DFT results

| formula | space group | case | method | remark | result | expt. |
|---|---|---|---|---|---|---|
| rhombohedral Hf4N5Nb | No. 166 | - | DFT-r2SCAN | - | D_calc 12.73 g/cm^3; atomisation energy per atom 7.30 eV/atom; N(E_F) 0.288 per eV per atom | - |
| triclinic Al7O48RuW12 | No. 1 | - | DFT-HSE06 | - | calculated electronic band gap 2.19 eV | - |
| triclinic Cu15Mo8O32V | No. 1 | - | DFT-HSE06 | - | calculated electronic band gap 2.02 eV | - |
| permingeatite (Cu3SbSe4) | - | neutral copper vacancy, Cu-rich growth conditions | DFT-r2SCAN | - | E_form 0.45 eV | - |
| rhombohedral ordered PbSe0.25S0.75 | No. 166 | - | DFT-r2SCAN | - | incompressibility 56 GPa | - |
| tetragonal AgPd3S4 | No. 84 | - | DFT-r2SCAN | - | incompressibility 101 GPa | - |
| monoclinic Ca2GaPd2 | No. 15 | - | DFT-r2SCAN | - | D_calc 5.66 g/cm^3; signed distance to the hull of all other phases (positive above) -37 meV per atom; atomisation energy per atom 3.84 eV/atom; N(E_F) 0.23 per eV per atom | - |
| tetragonal Ge4Ni15V | No. 123 | - | DFT-r2SCAN | - | modulus of elasticity in shear 103 GPa; tensile modulus 267 GPa | - |
| double perovskite strontium iron tungstate | - | - | r²SCAN+U | - | D_calc 6.69 g/cm^3; signed distance to the hull of all other phases (positive above) -20 meV per atom | - |
| triclinic Ca7O32SnZn24 | No. 1 | - | B3LYP | - | cell volume per atom 13.5 A^3/atom | - |
| V20RuSi4C7 | Cmm2 | (100) surface | DFT-r2SCAN | - | E_surf 2.68 J m-2 | - |
| monoclinic Ge3Mn2O8 | No. 12 | - | r²SCAN+U+rVV10 | - | largest local moment 4.18 μB; spontaneous magnetization 0.00 T; energy gain of the FM state over the most stable alternative spin configuration -3 meV per magnetic atom | - |
| Cs2Mg3SnP4 | Ibam | - | r²SCAN+rVV10 | no self-trapped carrier was found | E_ST (hole) 0.00 eV | - |
| orthorhombic Mg3Pd3Zn2 | No. 71 | (001) facet | DFT-r2SCAN | - | E_surf 1.22 J m-2 | - |
| cubic Fe2GeO4 (iron orthogermanate) | No. 227 | - | r²SCAN+U | - | D_calc 5.50 g/cm^3; signed distance to the hull of all other phases (positive above) -43 meV per atom | density 5.51 g/cm³ (spinel, calculated from cell) |
| Y4CoSe3 | P2/c | - | DFT-r2SCAN | - | D_calc 5.59 g/cm^3; signed distance to the hull of all other phases (positive above) 30 meV per atom; atomisation energy per atom 5.15 eV/atom | - |
| rhombohedral Ag3Bi2Rb3 | No. 166 | - | r²SCAN+rVV10 | - | D_calc 6.13 g/cm^3; signed distance to the hull of all other phases (positive above) 9 meV per atom; atomisation energy per atom 2.44 eV/atom | - |
| monoclinic Rb2Se5Ti2 | No. 15 | - | r²SCAN+rVV10 | - | D_calc 4.30 g/cm^3; signed distance to the hull of all other phases (positive above) 31 meV per atom; atomisation energy per atom 4.16 eV/atom | - |
| Sc5Hf5Si6 | Amm2 | - | r²SCAN+rVV10 | - | D_calc 7.07 g/cm^3; signed distance to the hull of all other phases (positive above) 54 meV per atom; atomisation energy per atom 5.99 eV/atom; N(E_F) 0.71 per eV per atom | - |
| Pd4Al3Si | R3 | (10-11) surface | DFT-r2SCAN | - | E_surf 1.42 J m-2 | - |
| YZn11 | I41/amd | - | DFT-r2SCAN | - | cell volume per atom 15.2 A^3/atom | - |
| hexagonal As7Ca2Ni12 | No. 174 | (10-10) facet | RPBE | - | H adsorption energy (RPBE) -0.43 eV; ΔE_ads(CH3) at the RPBE level 0.72 eV; energy of adsorption of H minus that of CH3 using the Hammer–Hansen–Nørskov revised PBE (RPBE) functional -1.15 eV | - |
| orthorhombic CuIrSc | No. 74 | - | DFT-r2SCAN | - | magnetization M 0.00 Bohr magnetons per atom | - |
| BaLa3Se4 | P63/mmc | - | r²SCAN+rVV10 | - | ΔE_f -2.28 eV/atom | - |
| monoclinic BeGe2N4Zn | No. 7 | - | TASK | - | calculated difference between the minimum direct gap and the fundamental gap with the TASK functional 0.00 eV | - |
| rhombohedral Pd3Rh2 | No. 166 | - | DFT-r2SCAN | - | elongation of the Wulff shape 1; flatness of the crystal's equilibrium form 1.17; Wulff area ratio A_{hkl}/A_total for the dominant form 41 %; average surface energy of the equilibrium crystal shape 1.758 J m-2; formation energy ΔE_f for a 5 nm crystallite 0.239 eV/atom; sphericity of the Wulff shape 0.92 | - |
| rhombohedral Ba4Nb2O12W | No. 166 | - | derived from a search for surface states (r²SCAN) | - | semilocal E_g(surface)/E_g(bulk) 98 % | - |
| orthorhombic Ca2Pd2Sb | No. 43 | (011) facet | DFT-r2SCAN | - | E_surf 0.79 J m-2 | - |
| ZnGa2GeN4 | I-42m | - | DFT-HSE06 | - | calculated minimum direct band gap 3.04 eV | ZnGa2GeN4 (alloy, P63mc): band gap 3.02 eV |
| tetragonal Fe4Ge2Y | No. 136 | - | DFT-r2SCAN | - | magnetization M 1.41 Bohr magnetons per atom | - |
| TiFe | Pm-3m | (211) surface, no spin | DFT-r2SCAN | - | E_vac − E_F 3.53 eV | - |
| hexagonal AuErGe | No. 186 | (10-13) facet | DFT-r2SCAN | - | E_surf 1.28 J m-2 | - |